Simulation summary

crystal & symmetry & system & theory & result & measured \\
\hline
Mn$_{2}$CsP$_{2}$ & I4/mmm, no. 139 & spins ferromagnetic & DFT-PBEsol & lattice constant a 3.753 angstrom; c-axis lattice parameter 14.47 angstrom; density ρ 4.964 g/cm3; ⟨d$_{NN}$⟩ 2.510 angstrom & Mn2CsP2 (I4/mmm): a = 4.098, c = 14.215 Å (diffraction) \\
PbBaF$_{4}$ & P4/nmm, no. 129 & - & PBE+D3(BJ) & lattice constant a 4.597 angstrom; c-axis lattice parameter 10.11 angstrom; density ρ 6.537 g/cm3; ⟨d$_{NN}$⟩ 2.401 angstrom & - \\
Ta$_{2}$ZrN$_{3}$ & C2/m, no. 12 & +0.75% uniaxial strain along [001] & DFT-PBE & lattice constant a 13.78 angstrom; unit-cell edge length b 3.157 angstrom; c-axis lattice parameter 6.363 angstrom; density ρ 12.21 g/cm3; ⟨d$_{NN}$⟩ 2.204 angstrom; shortest Ta–neighbor distance in the first coordination shell 2.166 angstrom & - \\
GaAl & C2/m & +3% biaxial strain in the (001) plane & DFT (r2SCAN) & lattice constant a 9.909 angstrom; unit-cell edge length b 3.011 angstrom; c-axis lattice parameter 4.667 angstrom; density ρ 4.703 g/cm3; ⟨d$_{NN}$⟩ 2.767 angstrom; shortest Al–neighbor distance in the first coordination shell 2.767 angstrom & - \\
SiGe$_{2}$N$_{4}$ & P2$_{1}$/m, no. 11 & +1% biaxial strain in the (010) plane & DFT-PBEsol & lattice constant a 7.957 angstrom; unit-cell edge length b 3.009 angstrom; c-axis lattice parameter 7.990 angstrom; density ρ 4.578 g/cm3; ⟨d$_{NN}$⟩ 1.785 angstrom; shortest Ge–neighbor distance in the first coordination shell 1.830 angstrom & - \\
AgCuCoSn & F-43m & at 10 GPa & DFT-PBEsol & lattice constant a 6.043 angstrom; density ρ 10.51 g/cm3; ⟨d$_{NN}$⟩ 2.617 angstrom; shortest Ag–neighbor distance in the first coordination shell 2.617 angstrom; longest Ag bond length in the first coordination shell 2.617 angstrom; dilatation ΔV/V -6.073 % & - \\
In2GaAlSb4 & Pmm2 & +3% uniaxial strain along [010] & DFT (r2SCAN) & lattice constant a 4.489 angstrom; unit-cell edge length b 9.253 angstrom; c-axis lattice parameter 6.267 angstrom; density ρ 5.188 g/cm3; ⟨d$_{NN}$⟩ 2.729 angstrom; shortest Al–neighbor distance in the first coordination shell 2.694 angstrom & - \\
PtHfSe$_{4}$ & P2/m, no. 10 & - & PBE+D3(BJ) & lattice constant a 5.895 angstrom; unit-cell edge length b 3.739 angstrom; c-axis lattice parameter 6.101 angstrom; density ρ 8.520 g/cm3; ⟨d$_{NN}$⟩ 2.574 angstrom; lattice angle β of the conventional cell 92.21 ° & - \\